Simulation summary

compound & space group & case & measured & theory & remark & result \\
\hline
CaPdF$_{6}$ & Fm-3m, #225 & +1% (111) biaxial strain & - & LC-ωPBE & - & computed band gap 10.18 eV \\
SrGeF$_{6}$ & Fm-3m, #225 & - & - & PBEsol & - & bulk modulus 55 GPa \\
ordered MgSe$_{0.5}$Te$_{0.5}$ & P3m1, #156 & -1% (0001) biaxial strain & - & B1WC & - & computed smallest direct gap 2.585 eV \\
InAl$_{2}$P$_{2}$Sb & Imm2, #44 & - & - & SCAN+rVV10 & - & hole mass (harmonic mean over directions) 0.371 m_e \\
chalcopyrite CuGaTe$_{2}$ & - & uniaxial strain ∥ [100]: +1% & - & PET-OMat-S (machine-learned potential) & - & energy relative to the unstrained cell 0.369 meV/atom; uniaxial stress, positive in tension 0.420 GPa \\
HfWTi2C4 & Pmmm & - & - & AM05 & - & computed band gap 0.00 eV \\
BeZnCd$_{2}$Se$_{4}$ & P-42m, #111 & - & - & r2SCAN & - & volume 24.0 Å³ per atom \\
ScNb2Si & P4/mmm & - & - & BEEF-vdW & - & formation energy -0.26 eV per atom \\
YSc$_{2}$In$_{2}$N$_{5}$ & Imm2, #44 & - & - & r2SCAN+SOC & - & computed band gap 1.61 eV \\
CsHF$_{2}$ & R-3m, #166 & - & - & LDA & - & mean electronic relative permittivity 1.848; long-wavelength refractive index (mean over directions) 1.359; birefringence (extraordinary less ordinary index) 0.014 \\
Ti$_{3}$ZnAl$_{2}$ & P4/mmm, #123 & - & - & HSE12s & - & density of states within about 0.4 eV of the Fermi level 0.640 states/eV per atom \\
SrCaMgS3 & C2/c & - & - & MACE-MPA-0+D3(BJ) (machine-learned potential) & - & volume 22.2 Å³ per atom \\
OsTlOCl$_{4}$ & C2/m, #12 & +3% (100) biaxial strain & - & HISS & - & density of states within about 0.2 eV of the Fermi level 0.286 states/eV per atom \\
BaPdO3 & P6322 & - & - & SG4 & - & elastic Debye temperature 316.3 K \\
MnP-type NiGe & - & uniaxial strain ∥ [010]: +1.5% & unstrained NiGe (Pnma): volume = 13.40 Å³/atom (diffraction) & SevenNet-0 (machine-learned potential) & - & volume 13.7 Å³ per atom \\
SrPbCu$_{2}$O$_{2}$Te$_{2}$ & P3m1, #156 & - & - & optB88-vdW & - & density of states within about 0.2 eV of the Fermi level 0.544 states/eV per atom \\
MnFe$_{2}$Ga$_{3}$ & Cmmm, #65 & - & - & MACE-MPA-0 (machine-learned potential) & - & volume 13.3 Å³ per atom \\
ScCd$_{3}$AlO$_{6}$ & R3m, #160 & P = 8 GPa & - & HSE06 & - & computed smallest direct gap 2.218 eV \\
NbRh & P4/mmm & +3.6% shear strain between [100] and [001] & - & r2SCAN & - & mean distance to the nearest neighbour 2.752 Å; shortest distance from Rh to its first shell of neighbours 2.752 Å; longest distance from Rh to its first shell of neighbours 2.850 Å \\
NbMo$_{4}$Si & Amm2, #38 & uniaxial strain ∥ [001]: +2%, transverse dimensions constant & - & PBEsol & without LO-TO splitting & highest zone-center phonon 304 cm⁻¹ \\
KTlSeS & Ima2, #46 & - & - & DD-r2SCANH & - & computed band gap 2.51 eV \\
CoMo$_{3}$ & Immm, #71 & uniaxial strain ∥ [001]: +0.5% & - & HISS & - & density of states within about 0.2 eV of the Fermi level 0.480 states/eV per atom; spin polarisation near the Fermi level -0.21 %; largest spin moment on one atom 2.092 μB \\
ZnAl$_{3}$ & C2/m, #12 & - & - & BEEF-vdW & - & density of states within about 0.2 eV of the Fermi level 0.368 states/eV per atom; mean Fermi velocity 12.30 10⁵ m/s \\
Sn$_{2}$CdS$_{2}$Se & P3m1, #156 & lattice fixed to that of Pb$_{2}$CdS$_{2}$Se & - & HSE06 & - & computed band gap 0.76 eV \\
MgAu$_{2}$GeS$_{4}$ & I-4, #82 & - & - & r2SCAN & doubtful & mean electronic relative permittivity 8.159; long-wavelength refractive index (mean over directions) 2.857 \\
YTaGe & P4/nmm, #129 & - & - & vdW-DF3-opt2 & doubtful: the average over energy may be far from the value at the Fermi level itself, and can even change the other way & density of states within about 0.2 eV of the Fermi level 0.988 states/eV per atom \\
TiNBr & R-3m, #166 & uniaxial strain ∥ [11-20]: -1% & - & PBEsol+DMFT & - & computed band gap 1.21 eV \\
Co3GeAl2 & P4/mmm & - & - & PBEsol+SOC & - & density of states within about 0.2 eV of the Fermi level 0.491 states/eV per atom; largest spin moment on one atom 0.542 μB; largest orbital moment on one atom, in size 0.020 μB \\
CaPt3Ga4 & P4/mmm & - & - & PBEsol & - & elastic constant C33 164.9 GPa; elastic constant C44 27.39 GPa; Poisson's ratio (Hill average) 0.419; longitudinal speed of sound in a polycrystal 3.751 km/s; transverse speed of sound in a polycrystal 1.401 km/s; elastic Debye temperature 179.9 K \\
HP-Bi$_{2}$O$_{3}$ & P31c, #159 & +0.8% (0001) biaxial strain & unstrained Bi2O3 (phase not stated): band gap = 2.8 eV (300 K, direct) & r2SCAN+D4 & - & computed band gap 2.12 eV \\
YZrAl & P4/nmm, #129 & - & - & MACE-MPA-0 (machine-learned potential) & - & formation energy -0.28 eV per atom \\
BeCu2GeSe3S & Cm & - & - & SOGGA & - & energy of mixing from BeCu2GeS4 and BeCu2GeSe4 in the I-42m structure 3.459 meV/atom \\